DFT results

PBE run on Na2CoSnO4 (No. 12), neutral missing oxygen atom (VO) (next to 2 Co, 3 Na and 1 Sn), 32 atoms per supercell finished: total magnetization of the cell = 12 μB, maximum local spin moment = 2.492 μB
PBE run on ScAlN2 (No. 166), neutral aluminum-on-scandium antisite (AlSc), 28-site supercell, all Δμ = 0 relative to the elemental phases finished: formation enthalpy = 1.48 eV
PBEsol run on Zn5SSe4 (No. 119) finished: hole effective mass (harmonic mean over directions) = 0.245 m₀
LDA run on Sb2Se3 (No. 62), free-standing 2D crystal, number of layers: 2 finished: EA = 4.41 eV [experiment: Sb2Se3 (Pnma): electron affinity = 4.15 eV]
PBE+D3(BJ) run on 1T-TiS2 (P-3m1), P substituting for S, under +1.5% of biaxial strain in the (0001) plane, 1 in 18 finished: lattice parameter a = 3.412 Å, lattice constant c = 5.424 Å, average distance from the dopant site to its 3 nearest neighbors = 2.448 Å, volume change per atom = -1.101 %
PBEsol run on TaAsP, (100) slab, about 12 Å thick, orientation given in the ordered crystal's axes, with bismuth in place of the outermost arsenic finished: workfunction = 4.49 eV
PBEsol run on PdNi(10-10) (No. 164), t_film = 6.9 Å finished: surface energy σ = 1.71 J/m2
PBEsol run on HfTiO4(100) (No. 119), t_film = 3.9 Å finished: EA = 3.56 eV
PBE run on ZrTiSi2 (No. 31) (remark: doubtful: it includes the strain energy of another functional's geometry) finished: heat of formation = -0.84 eV atom⁻¹
HSE06 run on 6H-SiC (P63mc), neutral C vacancy (site 2 of 3), 48-atom cell finished: theoretical maximum bandgap in the neighbourhood of the Fermi energy = 1.042 eV, theoretical HOMO-LUMO gap = 0.149 eV [experiment: undoped SiC (6H, P63mc): band gap = 3.0 eV (300 K)]
non-SCC DFTB+LJ (tight binding) run on BN (Fmm2), sheet, 3 layers finished: electron effective mass = 0.52 m₀
PET-MAD-S 1.6 (machine-learned potential) run on SnSiGe2(11-20) (No. 160), 4.1 Å film with H-terminated surfaces finished: surface formation energy with respect to the bulk and H2 molecules = 0.345 J/m2
LDA run on Cd3ZnS4 (No. 111), -0.5% biaxial strain in the (001) plane finished: theoretical maximum bandgap in the neighbourhood of the Fermi energy = 1.046 eV, theoretical HOMO-LUMO gap = 1.046 eV
PBE run on Ni2AsI (P-6m2), (11-20) surface, 3.7 Å film finished: mean nearest-neighbour distance = 2.394 Å, height difference between the highest and lowest nuclei in the film = 2.513 Å, min. internuclear distance = 2.300 Å
LDA run on ZrSnS2Se2 (No. 156), arsenic substituting for sulfur (AsS) (site 1 of 2), x_As = 12.5% finished: theoretical HOMO-LUMO gap = 0.000 eV
PBEsol run on Zr3Ti2N5(100) (No. 12), t_film = 7.1 Å (remark: doubtful: it includes the strain energy of another functional's geometry) finished: surface energy σ = 2.01 J/m2
rev-vdW-DF2 run on YInN2 (P4/mmm), neutral In interstitial, 32-atom cell finished: density of states within about 0.4 eV of the Fermi energy = 0.116 states/eV per atom
PET-OMAD-S (machine-learned potential) run on GaAl2In2Sb5 (No. 8) finished: Hill shear modulus = 23.25 GPa, Hill-averaged Young's modulus = 59.56 GPa, Γ-point frequency of the computational cell's topmost phonon branch = 303.1 1/cm, mixing energy relative to GaAl4Sb5 and GaIn4Sb5 in the Imm2 structure = 3.314 meV/atom, Poisson's ratio (Hill) = 0.281, Vickers hardness predicted by an empirical model = 3.511 GPa
PBE+D4 run on CsRbGa2S4(100) (No. 5), t_film = 10.6 Å finished: EA = 2.52 eV
HSE06@PBE run on KYS2(11-20) (No. 166), t_film = 4.1 Å finished: theoretical bandgap = 4.08 eV [experiment: KYS2 (R-3m): optical gap = 4.01 eV (at room temperature, from photoluminescence excitation spectra, on an Eu-doped single crystal)]
PET-OMAD-S (machine-learned potential) run on HgInGaTe4 (No. 82) finished: cell volume per atom = 32.4 Å^3/atom
PBEsol run on Cs2AgInBrCl5 (I4mm) (remark: doubtful) finished: hole effective mass (harmonic mean over directions) = 0.548 m₀
r2SCAN run on HfSn3O8 (No. 21), silicon substituting for tin (SiSn) (site 2 of 2), substituted fraction x = 1/12 finished: lattice parameter a = 5.598 Å, unit-cell parameter b = 10.27 Å, lattice constant c = 5.598 Å, average distance from the dopant site to its 6 nearest neighbors = 1.855 Å, volume change per atom = -2.466 %
LDA run on CdO, (10-10) film, about 12 Å thick, with Cu for the outermost Cd finished: density of states within about 0.2 eV of the Fermi energy = 0.372 states/eV per atom, spin polarization near the Fermi level = -9.92 %, maximum local spin moment = 0.254 μB
AM05 run on MgCd3O4 (P3m1) (remark: doubtful: the gap is so narrow that the bands may be inverted) finished: hole effective mass (harmonic mean over directions) = 0.230 m₀
PBE run on ZnP2O6(001) (No. 15), t_film = 4.7 Å finished: surface energy σ = 0.77 J/m2
PBEsol run on CuZnSe2 (No. 160), neutral missing selenium atom (VSe) (next to 3 Cu and 1 Zn), 28 atoms per supercell finished: density of states within about 0.4 eV of the Fermi energy = 0.422 states/eV per atom
LDA run on Mo2CuNiAl8 (No. 123), neutral missing molybdenum atom (VMo) (next to 8 Al and 2 Ni), 24-site supercell, all Δμ = 0 relative to the elemental phases (remark: doubtful: it includes the strain energy of another functional's geometry) finished: formation enthalpy = 3.46 eV
HSE06+D3(BJ) run on wurtzite InAs (P63mc), (10-10) surface, 3.7 Å film finished: EA = 3.38 eV [experiment: InAs (zincblende, F-43m): electron affinity = 4.9 eV (298 K)]
PBE run on WSiC2 (R3m) finished: density of states within about 0.2 eV of the Fermi energy = 0.402 states/eV per atom, Fermi-surface average of vF = 3.349 10⁵ m/s, Hill shear modulus = 115.5 GPa, Hill-averaged Young's modulus = 294.9 GPa, C11 = 415.8 GPa, C12 = 127.0 GPa
optB88-vdW run on 1T-TiSe2 finished: density of states within about 0.4 eV of the Fermi energy = 0.352 states/eV per atom
LDA run on Nb2Cr2CN (No. 99), cobalt substituting for chromium (CoCr) (next to 1 N), substituted fraction x = 1/8 finished: lattice parameter a = 3.027 Å, lattice constant c = 7.127 Å, mean separation between the doped site and its nearest neighbour (NN) = 1.880 Å, volume change per atom = -0.205 %